When BiAlSeCl4 (space group I-4, No. 82) is calculated with r2SCAN+rVV10, the net spin moment is 0.0 μ_B/atom.

We ran DFT-r2SCAN on ScGe2 (space group Cmcm, No. 63) and found that its theoretical electronic band gap is 0.0 eV. When it is measured, the band gap is 0 eV (a metal, no gap).

We ran phonons at Γ and the response to a field (r2SCAN) on MgCd2ZnO4 (space group Imma, No. 74) and found that its zero-frequency dielectric constant ε(0) given to AMSET is 18.0 and its ħω_po is 63 meV.

When Mg3Au2In (space group P-3m1) is calculated with DFT-r2SCAN, the spectral width of the hyperbolic region is 0.00 eV, the C* (CIE L*C*h) is 4, the L* is 92.7, the CIE a* is -1, the b* (yellowness/blueness) is 4 and the lowest plasma energy E_p over electric-field directions is 5.82 eV.

When Cu3SbS3 (space group P212121) is calculated with MPB, on r2SCAN with the gap of HSE06, the min. pitch of two adjacent waveguides operating at 1550 nm is 1209 nm.

We ran optB86b-vdW on SrIn2 (space group P63/mmc, No. 194) and found that its average volume per atom is 29 A^3/atom.

We ran r2SCAN+rVV10 on a (11-20)-oriented Pb4SnTeS4 surface (space group R3m, No. 160) (remark: perhaps lowered by a distortion) and found that its surface formation energy is 0.5 J/m^2.

When CdInPS (space group R3m, No. 160) is calculated with strained cells' levels (r2SCAN, without spin-orbit coupling), the electron deformation potential is 5.1 eV.